Calculated properties

formula; symmetry; functional; remark; result; experiment
rhombohedral SrMnN2; R-3m; r²SCAN; -; "maximum magnetic moment on an individual atom 2.87 μ_B; net magnetization 0.00 T; ferromagnetic stabilization energy relative to the lowest competing magnetic order -7 meV per magnetic atom"; -
hexagonal MnFe6Ge6; P6/mmm; GGA-PBE; -; "maximum magnetic moment on an individual atom 3.62 μ_B; net magnetization 0.00 T; abs(P(EF)) 0.0 %; ferromagnetic stabilization energy relative to the lowest competing magnetic order -9 meV per magnetic atom"; -
hexagonal Sc2Zr3Sn3; P63/mcm; r²SCAN; the magnetic order is undecided; "maximum magnetic moment on an individual atom 0.18 μ_B; net magnetization 0.00 T; abs(P(EF)) 0.0 %; ferromagnetic stabilization energy relative to the lowest competing magnetic order -3.2 meV per magnetic atom"; -
monoclinic FePO4; C2; r2SCAN+U; -; "maximum magnetic moment on an individual atom 3.85 μ_B; net magnetization 0.00 T; ferromagnetic stabilization energy relative to the lowest competing magnetic order -23 meV per magnetic atom"; FePO4 (Pnma): ordered moment = 4.15 μB (for Fe, at 2 K, by neutron diffraction, on a powder)
monoclinic K2CoMnS4; P2/c; r²SCAN; -; "maximum magnetic moment on an individual atom 3.10 μ_B; net magnetization 0.00 T; ferromagnetic stabilization energy relative to the lowest competing magnetic order -272 meV per magnetic atom"; -
A15 Ta3Au; -; r²SCAN; -; "maximum magnetic moment on an individual atom 0.07 μ_B; net magnetization 0.07 T; abs(P(EF)) 2 %; ferromagnetic stabilization energy relative to the lowest competing magnetic order 1 meV per magnetic atom"; -
USc2Zr2Pt5; Cmcm; r²SCAN; -; "maximum magnetic moment on an individual atom 2.04 μ_B; net magnetization 0.00 T; abs(P(EF)) 0.0 %; ferromagnetic stabilization energy relative to the lowest competing magnetic order -52 meV per magnetic atom"; -
Sr2CrRuO6; R-3; HSE; -; "maximum magnetic moment on an individual atom 2.34 μ_B; net magnetization 0.00 T"; -
UNpO6; Fm-3m; r²SCAN; the magnetic order is undecided; "maximum magnetic moment on an individual atom 1.02 μ_B; net magnetization 0.08 T; ferromagnetic stabilization energy relative to the lowest competing magnetic order 0.0 meV per magnetic atom"; -
orthorhombic Cs2CoCl4; Pnma; r2SCAN+U+rVV10; -; "maximum magnetic moment on an individual atom 2.56 μ_B; net magnetization 0.00 T; ferromagnetic stabilization energy relative to the lowest competing magnetic order -1 meV per magnetic atom"; ordered moment = 1.7 μB (orthorhombic Pnma, single crystal, for Co, 0.08 K, single-crystal neutron diffraction)
tetragonal Ti3O; I4/mmm; r²SCAN; -; "maximum magnetic moment on an individual atom 0.35 μ_B; net magnetization 0.00 T; abs(P(EF)) 0.0 %; ferromagnetic stabilization energy relative to the lowest competing magnetic order -6 meV per magnetic atom"; -
FeRh2; I4/mmm; r²SCAN; -; "maximum magnetic moment on an individual atom 3.38 μ_B; net magnetization 1.56 T; abs(P(EF)) 50 %; ferromagnetic stabilization energy relative to the lowest competing magnetic order 38.2 meV per magnetic atom"; -
Sr2NiMnO6; Fm-3m; r²SCAN; -; "maximum magnetic moment on an individual atom 2.57 μ_B; net magnetization 0.40 T; abs(P(EF)) 4 %; ferromagnetic stabilization energy relative to the lowest competing magnetic order 23 meV per magnetic atom"; -
pyrophanite (MnTiO3); -; r2SCAN+U; -; "maximum magnetic moment on an individual atom 4.15 μ_B; net magnetization 0.00 T; ferromagnetic stabilization energy relative to the lowest competing magnetic order -28.5 meV per magnetic atom"; ordered moment = 4.6 μB (for Mn, neutron diffraction)
B2 MnZn; Pm-3m; GGA-PBE; -; "maximum magnetic moment on an individual atom 3.32 μ_B; net magnetization 0.00 T; abs(P(EF)) 0.0 %; ferromagnetic stabilization energy relative to the lowest competing magnetic order -31 meV per magnetic atom"; Mn0.50Zn0.50 (alloy, β1, CsCl type, Pm-3m): ordered moment = 3.4 μB (for Mn, canted, total Mn moment, neutron diffraction)
orthorhombic RbRuIO6; Imma; r²SCAN; -; "maximum magnetic moment on an individual atom 0.91 μ_B; net magnetization 0.00 T; ferromagnetic stabilization energy relative to the lowest competing magnetic order -136.3 meV per magnetic atom"; -